First-principles data

Q: What does HSE06 give for CuGaGeTe4 in I-4?
A: The calculated least direct gap is 1.26 eV.

Experiment gives CuInSeS (alloy, I-42d) a band gap of 1.2 eV.
Q: What does HSE06 give for CuInSeS in I212121?
A: The calculated least direct gap is 0.98 eV and the calculated band gap with spin-orbit coupling is 0.94 eV.

Task: estimate the HSE06 result for LiGaTeS in Pna21.
Answer: calculated least direct gap 3.10 eV

Q: What does HSE06 give for TaBr4Cl in P-1?
A: The calculated least direct gap is 3.30 eV, the calculated band gap with spin-orbit coupling is 3.18 eV, the density is 3.72 g/cm³ and the energy above competing phases is 2 meV/atom.

Q: What does HSE06 give for CaNdAlO4 in I4mm (remark: 4f levels left out)?
A: The calculated least direct gap is 5.21 eV.

Measurements on Bi2Mo3O12 (P21/c) find a band gap of 2.88 eV and a density of 5.95 g/cm³.
Task: estimate the HSE06 result for dibismuth trimolybdenum dodecaoxide in P21/c.
Answer: calculated least direct gap 4.01 eV, calculated band gap with spin-orbit coupling 3.74 eV, density 6.03 g/cm³ and energy above competing phases 6 meV/atom

Task: estimate the r2SCAN+U result for K2CoO2 in P21/c.
Answer: calculated least direct gap 2.68 eV

Q: What does HSE06 give for BaAg2GeS4 in I222?
A: The calculated least direct gap is 1.75 eV.

Experiment gives Ag2CdGeS4 (Pna21) an optical gap of 2.32 eV (at an unstated temperature, by diffuse reflectance spectroscopy) and a density of 4.827 g/cm³ (orthorhombic, Pna2_1, X-ray density).
Q: What does HSE06 give for Ag2CdGeS4 in Pna21?
A: The calculated least direct gap is 2.02 eV, the density is 4.71 g/cm³ and the energy above competing phases is -16 meV/atom.

Q: What does HSE06 give for TeSe2 in P-3m1?
A: The calculated least direct gap is 0.33 eV.

Task: estimate the HSE06 result for Ca3Nb2O8 in R-3m.
Answer: calculated least direct gap 5.79 eV

Q: What does HSE06 give for α-manganese(II) orthosilicate?
A: The calculated least direct gap is 3.80 eV.